Simulation summary

Within PBEsol, body-centered tetragonal In (001) (11.3 Å thick film) is found to have an E_vac − E_F of 4.09 eV. Measurements on In (I4/mmm) find a work function of 4.12 eV.
orthorhombic TiIrO4 (100) (Cmmm, #65) (6.4 Å thick film) was studied in PBEsol, where its E_vac − E_F equals 5.70 eV.
rhombohedral Hf2CN (11-20) (R-3m, #166) (8.0 Å thick film) was studied in r2SCAN, where its E_vac − E_F equals 3.15 eV.
Within PBE, rutile VO2 (001) (P42/mnm, #136) (5.7 Å thick film) is found to have an E_vac − E_F of 4.87 eV. When VO2 (P21/c) is measured, the work function is 4.81 eV.